Computed values

tetragonal ZnAl<sub>2</sub>Te<sub>4</sub> (#111) | DFT-r2SCAN | lattice constant a 5.943 angstrom | unit cell dimension c 6.100 angstrom | mass per unit volume 4.853 g/cm³ | average nearest-neighbor distance 2.647 angstrom; vs observed: ZnAl2Te4 (phase not stated): density = 4.95 g/cm³
monoclinic MoP<sub>2</sub> (#12), at 3 GPa | DFT-r2SCAN | lattice constant a 8.438 angstrom | b-axis length 3.148 angstrom | unit cell dimension c 7.461 angstrom | mass per unit volume 6.065 g/cm³ | average nearest-neighbor distance 2.380 angstrom | minimum distance from P to its nearest neighbors 2.185 angstrom; vs observed: MoP2 (C2/m): c = 7.472 Å (X-ray diffraction, on the paper's own axes)
monoclinic TaAu<sub>5</sub> (#12), +3% biaxial strain in the (001) plane | DFT-r2SCAN | lattice constant a 12.68 angstrom | b-axis length 2.962 angstrom | unit cell dimension c 5.937 angstrom | mass per unit volume 18.00 g/cm³ | average nearest-neighbor distance 2.863 angstrom | minimum distance from Ta to its nearest neighbors 2.860 angstrom
hexagonal MoTe<sub>2</sub> | r²SCAN+rVV10 | lattice constant a 3.546 angstrom | unit cell dimension c 14.21 angstrom | mass per unit volume 7.538 g/cm³ | average nearest-neighbor distance 2.724 angstrom | minimum distance from Te to its nearest neighbors 2.724 angstrom | longest Te–neighbour distance in the first coordination sphere 2.724 angstrom; vs observed: a = 3.519, c = 13.964 Å (2H, slightly Te-deficient, MoTe2-x with x 0.01-0.1), density = 7.7 g/cm³ (hexagonal, 298 K)
trigonal NbSnS<sub>2</sub>Se<sub>2</sub> (#164), +1.2% biaxial strain in the (0001) plane | r²SCAN+D3(BJ) | lattice constant a 3.626 angstrom | unit cell dimension c 12.00 angstrom | mass per unit volume 5.270 g/cm³ | average nearest-neighbor distance 2.593 angstrom | minimum distance from Nb to its nearest neighbors 2.624 angstrom | longest Nb–neighbour distance in the first coordination sphere 2.624 angstrom
tetragonal Cs<sub>2</sub>Sr<sub>2</sub>AsBi (#99) | DFT-r2SCAN | lattice constant a 5.623 angstrom | unit cell dimension c 8.718 angstrom | mass per unit volume 4.368 g/cm³ | average nearest-neighbor distance 3.410 angstrom | avg. distance from As to its 4 NNs 3.162 angstrom
tetragonal TaNbCo<sub>6</sub>Al<sub>4</sub> (#139), -0.75% biaxial strain in the (001) plane | DFT-r2SCAN | lattice constant a 3.908 angstrom | unit cell dimension c 18.88 angstrom | mass per unit volume 8.472 g/cm³ | average nearest-neighbor distance 2.470 angstrom | minimum distance from Ta to its nearest neighbors 2.668 angstrom | longest Ta–neighbour distance in the first coordination sphere 2.763 angstrom
tetragonal IrCo<sub>2</sub>Al<sub>3</sub> (#123) | DFT-r2SCAN | lattice constant a 2.905 angstrom | unit cell dimension c 8.590 angstrom | mass per unit volume 8.959 g/cm³ | average nearest-neighbor distance 2.485 angstrom | avg. distance from Al to its 14 NNs 2.670 angstrom